DFT results

Within GFN1-xTB (tight binding), B6 N5 P1 (Cm, monoclinic) is found to have a volume of 6.9 Å³ per atom.
S1 Se3 W2 (Cm, monoclinic) ((100) plane strained biaxially by -1.5%) was studied in PBE+D3(BJ), where its lattice constant a equals 12.88 Å, its lattice constant b equals 3.204 Å, its lattice constant c equals 5.545 Å, its density equals 9.336 g/cm³, its mean distance to the nearest neighbour equals 2.462 Å and its shortest distance from Se to its first shell of neighbours equals 2.521 Å.
Measurements on GaP0.5As0.5 (alloy, F-43m) find a smallest direct gap of 2.04 eV (polycrystal, 1e+17 carriers per cm³, 300 K, electroreflectance). Within r²SCANh, Ga2PAs (P3m1) is found to have a calculated smallest direct gap of 1.623 eV.
BeZn3S4 (P3m1) was studied in DFT (PBE), where its bulk modulus equals 81 GPa.
Within MACE-MPA-0+D3(BJ) (machine-learned potential), ScIn$_{2}$AlN$_{4}$ (scandium indium aluminum nitride) (P-42m, tetragonal) is found to have a shear modulus (Hill average) of 49.48 GPa, a Young's modulus (Hill average) of 132.2 GPa, an elastic constant C11 of 183.8 GPa, an elastic constant C12 of 115.6 GPa, an elastic constant C13 of 113.5 GPa and an elastic constant C33 of 159.1 GPa.
pyrite-type HInO$_{2}$ was studied in DFT (PBEsol), where its Poisson's ratio (Hill average) equals 0.304, its longitudinal speed of sound in a polycrystal equals 6.422 km/s, its transverse speed of sound in a polycrystal equals 3.408 km/s and its elastic Debye temperature equals 537.0 K.
Sc$_{3}$AlN$_{4}$ (scandium aluminum nitride) (Cmmm, orthorhombic) was studied in PET-OMAD-S (machine-learned potential) (remark: without LO-TO splitting), where its highest zone-center phonon equals 705 cm⁻¹.
NbV intermetallic (Cmmm, orthorhombic) (sheared by +1.5% between the [100] and [001] axes) was studied in MACE-MPA-0 (machine-learned potential), where its energy relative to the unstrained cell equals 0.053 meV/atom and its shear stress equals 0.075 GPa.
Measurements on HfTiO4 (orthorhombic alpha-PbO2 type, disordered, Pbcn) find a formation enthalpy of -2034 kJ/mol (powder, 298 K, oxide-melt solution calorimetry with tabulated oxide enthalpies). HfTiO4 (P-4m2) was studied in BLYP (remark: doubtful: it includes the strain energy of another functional's geometry), where its formation energy equals -3.32 eV per atom.
Measurements on unstrained AlAs (F-43m) find a volume of 22.67 Å³/atom (diffraction). Within DFT-LDA, B3 AlAs ((110) plane strained biaxially by -4.5%) is found to have a volume of 21.0 Å³ per atom.
Measurements on unstrained NiO (phase not stated) find a band gap of 3.7 eV (from high-temperature measurements, conductivity and photoconductivity). NiO (nickel oxide) (P4$_{2}$/mmc, tetragonal) (uniaxial [100] strain of +2%) was studied in HSE06 hybrid DFT, where its calculated band gap equals 2.27 eV.
Mo1 Se3 Ta1 Te1 (P3m1, trigonal) was studied in DFT-LDA (remark: doubtful: it includes the strain energy of another functional's geometry), where its formation energy equals -0.61 eV per atom.
A two-dimensional (2D) nanosheet of Mn1 P1 Te3 was studied in DFT (PBE), where its mean distance to the nearest neighbour equals 2.525 Å, its height between the outermost atoms equals 3.532 Å, its lattice constant a equals 6.824 Å and its mean distance from the Te site to its first shell of neighbours equals 2.516 Å.
Sr$_{2}$CaTi$_{2}$O$_{7}$ (strontium calcium titanium oxide) (I4mm, tetragonal) (sheared by +2.25% between the [001] and [110] axes) was studied in DFT (PBE) (remark: doubtful: the cells may differ in a second way, such as a distortion that only some of them made, so their differences needn't come from the stated change), where its mean distance to the nearest neighbour equals 2.076 Å, its shortest distance from Sr to its first shell of neighbours equals 2.402 Å and its longest distance from Sr to its first shell of neighbours equals 2.832 Å.
Within GFN1-xTB (tight binding), GaAlP2 (P3m1) (at 2 GPa) is found to have a volume of 21.3 Å³ per atom.
Within DFT (PBE), zinc-blende ZnS (F-43m, cubic) ((001) plane strained biaxially by -3.6%) is found to have an energy relative to the unstrained cell of 16.41 meV/atom and a mean in-plane stress, positive in tension of -3.556 GPa.
Within SevenNet-0 (machine-learned potential), Ga3PAs2 (P3m1) (-0.75% biaxial strain in the (0001) plane) is found to have a lowest optical phonon at the zone centre (negative if imaginary) of 58.12 cm⁻¹.
A two-dimensional (2D) nanosheet of S1 Se5 Sn3 (ε$_{biax}$ = -1% in plane) was studied in HSE06 hybrid DFT (remark: doubtful: the step to a band edge, which was taken from another method's bands, may not hold here), where its calculated smallest direct gap equals 1.924 eV.
Ge5Si3 (P3m1) (+3% biaxial strain in the (0001) plane, other dimensions held) was studied in GFN1-xTB (tight binding), where its energy relative to the unstrained cell equals 21.16 meV/atom and its mean in-plane stress, positive in tension equals 4.374 GPa.
Cs$_{2}$AgBiCl$_{6}$ double perovskite (Fm-3m, cubic) ((111) plane strained biaxially by -2.4%) was studied in r2SCAN meta-GGA, where its electron effective mass equals 0.39 electron masses.
Within r2SCAN meta-GGA, a sheet of VTe2 is found to have a calculated band gap of 0.32 eV.
FeNiCl$_{4}$ (iron nickel chloride) (C2/m, monoclinic) (uniaxial [010] strain of +1.6%) was studied in rev-vdW-DF2, where its lattice constant a equals 11.60 Å, its lattice constant b equals 3.525 Å, its lattice constant c equals 6.028 Å, its density equals 3.514 g/cm³, its mean distance to the nearest neighbour equals 2.405 Å and its shortest distance from Cl to its first shell of neighbours equals 2.395 Å.
Within HSEsol, MgHgSeTe (P3m1) is found to have a calculated smallest direct gap of 0.623 eV.
As measured, Co (Fm-3m) has a volume of 11.13 Å³/atom (291 K, diffraction). Co (Fm-3m, cubic) (ferromagnetic (001) planes stacked antiferromagnetically) was studied in DFT (PBEsol), where its volume equals 9.8 Å³ per atom.
Within PBE+D3(BJ), S3 Se1 W2 (P3m1, trigonal) (remark: without LO-TO splitting) is found to have a highest zone-center phonon of 430 cm⁻¹.
Within DFT-LDA, Mg$_{2}$ZnO$_{3}$ (magnesium zinc oxide) (P-3m1, trigonal) ((0001) plane strained biaxially by +1%) is found to have a volume of 9.2 Å³ per atom.
When CdTe (F-43m) is measured, the bulk modulus is 42.4 GPa. zinc-blende CdTe was studied in DFT (PBE), where its bulk modulus equals 35 GPa.
Within PET-OMat-S (machine-learned potential), MnZnS$_{2}$ (manganese zinc sulfide) (Cm, monoclinic) is found to have a shear modulus (Hill average) of 23.47 GPa, a Young's modulus (Hill average) of 62.52 GPa, a Poisson's ratio (Hill average) of 0.332, a longitudinal speed of sound in a polycrystal of 5.080 km/s, a transverse speed of sound in a polycrystal of 2.547 km/s and an elastic Debye temperature of 307.5 K.
Within r2SCAN meta-GGA, AlBNSb (Cm) (-2.25% uniaxial strain along [010], other dimensions held) is found to have a calculated band gap of 0.00 eV.
Within CHGNet 0.3.0+D3(BJ) (machine-learned potential), S (P3$_{1}$21, trigonal) is found to have a lowest optical phonon at the zone centre (negative if imaginary) of -31.94 cm⁻¹.
HfTiN$_{2}$ (hafnium titanium nitride) (C2, monoclinic) was studied in PET-MAD-S 1.6 (machine-learned potential), where its bulk modulus equals 233 GPa.
F3 K1 Mn1 O1 (Pbam, orthorhombic) was studied in PBE+U, where its lattice constant a equals 7.873 Å, its lattice constant b equals 11.51 Å and its lattice constant c equals 3.975 Å.